DFT results

Calculations on B2NP in R3m with LDA yield a mh* (harmonic average over directions) of 0.305 m_e.

With HSE06@PBE, we obtain for a CdZnSe2(11-20) slab in R3m (6.2 Å thick film) an ionisation energy of 6.24 eV.

Calculations on Sc3InN4 in C2/m with r2SCAN yield an a-axis lattice constant of 21.09 Å, a cell parameter along the b axis of 3.220 Å and a length of lattice vector c of 5.576 Å.

Calculations on a two-dimensional structure of BiTeI (bismuth tellurium iodide) in P3m1 (layer count 2) with PBE+D3(BJ) (remark: doubtful) yield a conduction band minimum below the vacuum level of 4.63 eV.

Calculations on a neutral antimony antisite on the hafnium site (SbHf) in Hf2GaSb3 in P-4m2 (24-site supercell) with PBE yield a D(E) averaged from about 0.4 eV below to about 0.4 eV above EF of 0.406 states/eV per atom.

With PBEsol, we obtain for a neutral interstitial nitrogen atom (N_i) in rutile vanadium(IV) oxide (24-site supercell) a D(E) averaged from about 0.4 eV below to about 0.4 eV above EF of 0.502 states/eV per atom, a spin polarization near the Fermi level of 61.11 %, a total spin magnetic moment of the cell of 6.591 Bohr magnetons and a max. atomic spin moment ms of 1.048 Bohr magnetons.

Calculations on neutral interstitial lithium (Li_i) in LiO (dilithium peroxide) in P-62m (36-site supercell) with PBEsol yield a maximum host-atom displacement of 0.274 Å.

With PET-OMat-S (machine-learned potential), we obtain for galena (PbS) in Fm-3m a volume per atom of 27.0 Å3/atom. Experiment gives it a volume of 25.98 Å³/atom (200 K, diffraction).

With PBEsol, we obtain for Be3ZnO4 in Amm2 a bulk modulus of 178 GPa.

Calculations on Au substituting for Hg in CsCl-type LiHg in Pm-3m (1 in 16) with r2SCAN (remark: doubtful) yield an energy of substitution of -0.39 eV.

Calculations on a two-dimensional structure of Sb2Te3 (diantimony tritelluride) in R-3m (layer count 3) with PBE+D3(BJ) yield an average nearest-neighbor distance ⟨dNN⟩ of 3.030 Å, a vertical height h between the lowest and highest atoms of 27.42 Å and a mean interlayer d-spacing of 10.02 Å.

Calculations on the (10-10) surface of AlN (aluminium nitride) (10.8 Å thick film) with PBEsol yield an ionisation energy of 5.73 eV. As measured, AlN (P63mc) has an ionisation energy of 9.5 eV (air-exposed epitaxial film, unchanged after sputter and anneal, synchrotron ARUPS).

Calculations on a SnSiO4(110) slab in C2221 (15.3 Å thick film) with RPBE yield an ionisation energy of 8.14 eV.

With PBEsol, we obtain for a sheet of TiSeTe an average in-plane Young's modulus of the sheet of 33.11 N/m.

Calculations on Ga substituting for Hg in HgZn4Te5 in I-4 (1 in 4) with PBEsol yield a theoretical largest energy gap near the Fermi level of 0.699 eV and a theoretical energy of the lowest unoccupied state relative to the highest occupied state of 0.000 eV.

With PBE, we obtain for a sulfur atom occupying a nitrogen lattice site (SN) (site 4 of 4) in α-trisilicon tetranitride (1/16 substitution) (remark: doubtful: the moment doesn't fit the electron count, so bands are partly filled on this k-mesh) a total spin magnetic moment of the cell of 0.888 Bohr magnetons and a max. atomic spin moment ms of 0.051 Bohr magnetons.